DFT results

PBEsol run on tetragonal PbSn4S5 (space group I4/mmm), +0.8% isotropic strain within the (001) plane finished: V/N = 24.4 Å^3/atom
rigid-ion Morse (force field) run on cubic Ba2TiZrO6 (space group Fm-3m) finished: V/N = 13.7 Å^3/atom
PET-OMAD-S (machine-learned potential) run on orthorhombic HgZnPI (space group Pmm2), -2% isotropic strain within the (001) plane finished: V/N = 27.4 Å^3/atom
PBE run on rhombohedral Li8ZrO6 (space group R-3) finished: V/N = 9.3 Å^3/atom
PBE run on alpha-GeTe (space group R3m), +0.75% isotropic strain within the (0001) plane finished: V/N = 28.4 Å^3/atom [observed: unstrained GeTe (Fm-3m): volume = 27.27 Å³/atom (diffraction)]
MACE-MPA-0 (machine-learned potential) run on monoclinic W2TaGeSi5 (space group Cm) finished: V/N = 14.1 Å^3/atom
SevenNet-0 (machine-learned potential) run on tetragonal Sr2CeWS6 (space group P4/mmm) finished: V/N = 25.7 Å^3/atom
r2SCAN run on hcp Co (space group P63/mmc), +1.2% biaxial strain in the (0001) plane finished: V/N = 10.8 Å^3/atom [observed: unstrained Co (P63/mmc): volume = 11.08 Å³/atom (diffraction)]
PBE run on monoclinic WVO4 (space group P2_1/c), treated as non-magnetic finished: V/N = 10.7 Å^3/atom
PBEsol run on orthorhombic K2PdBr3Cl (space group Amm2) finished: V/N = 31.8 Å^3/atom
PBEsol run on trigonal GaB3As4 (space group P3m1) finished: V/N = 15.5 Å^3/atom
PBEsol run on tetragonal Hf2VN3 (space group I4/mmm) finished: V/N = 10.6 Å^3/atom
Stillinger-Weber (force field) run on rhombohedral HgCdSTe (space group R3m) finished: V/N = 29.1 Å^3/atom
PBEsol run on fluorite-type CoSi2 (space group Fm-3m), -1% biaxial strain in the (001) plane finished: V/N = 12.4 Å^3/atom [observed: unstrained CoSi2 (Fm-3m): volume = 12.87 Å³/atom (diffraction)]
LDA run on TaVO5 (space group P21/m), at 8 GPa finished: V/N = 12.0 Å^3/atom [observed: TaVO5 (Pnma) at ambient pressure: volume = 16.19 Å³/atom (diffraction)]
PBE run on cubic Sr2FeMoO6 (space group Fm-3m), at a pressure of 4.5 GPa finished: V/N = 12.3 Å^3/atom [observed: Sr2FeMoO6 (I4/mmm) at ambient pressure: volume = 12.28 Å³/atom (diffraction)]
PBE run on Au5Sn (space group R32) finished: V/N = 18.9 Å^3/atom [observed: volume = 17.88 Å³/atom (diffraction)]
MACE-MPA-0 (machine-learned potential) run on MgZn2Te3 (space group P3m1) finished: V/N = 31.4 Å^3/atom
r2SCAN+rVV10 run on 1T-TiSe2 (space group P-3m1), -2.4% isotropic strain within the (0001) plane finished: V/N = 21.4 Å^3/atom [observed: unstrained TiSe2 (P-3m1): volume = 21.80 Å³/atom (diffraction)]
LDA run on monoclinic BaSnS2 (space group P2_1/c) finished: V/N = 27.1 Å^3/atom [observed: volume = 28.57 Å³/atom (diffraction)]
PET-MAD-S 1.6 (machine-learned potential) run on CdInAlO4 (space group R3m), at 15 GPa finished: V/N = 11.3 Å^3/atom
r2SCAN run on tetragonal KLaHfZrO6 (space group I-4) finished: V/N = 13.7 Å^3/atom
PET-OMAD-S+D3(BJ) (machine-learned potential) run on epsilon-GaSe, +1.2% [11-20] uniaxial strain finished: V/N = 23.0 Å^3/atom [observed: unstrained GaSe (P-6m2): volume = 24.14 Å³/atom (diffraction)]
PBEsol run on monoclinic Sc3AlO6 (space group Cm) finished: V/N = 11.2 Å^3/atom
PBE run on cubic La2MnTiS6 (space group Fm-3m) finished: V/N = 20.5 Å^3/atom
PBEsol run on orthorhombic Sn2Si (space group Imm2), at a pressure of 4 GPa finished: V/N = 27.5 Å^3/atom
PET-OMat-S (machine-learned potential) run on monoclinic Al2GaP3 (space group Cc) finished: V/N = 20.9 Å^3/atom
LDA run on chalcopyrite AgGaTe2 finished: V/N = 28.7 Å^3/atom [observed: volume = 29.51 Å³/atom (diffraction)]
PBEsol run on orthorhombic Si4CGe3 (space group Amm2) finished: V/N = 18.3 Å^3/atom
LDA run on tetragonal In2PAs (space group P-4m2), +2% isotropic strain within the (100) plane finished: V/N = 26.8 Å^3/atom
PET-OMat-S (machine-learned potential) run on tetragonal InGaAl2N4 (space group P-42m), -1% [100] uniaxial strain finished: V/N = 12.1 Å^3/atom
PBEsol run on trigonal Zr3Mo4CrN8 (space group P3m1), +1.6% [0001] uniaxial strain (remark: doubtful) finished: V/N = 10.4 Å^3/atom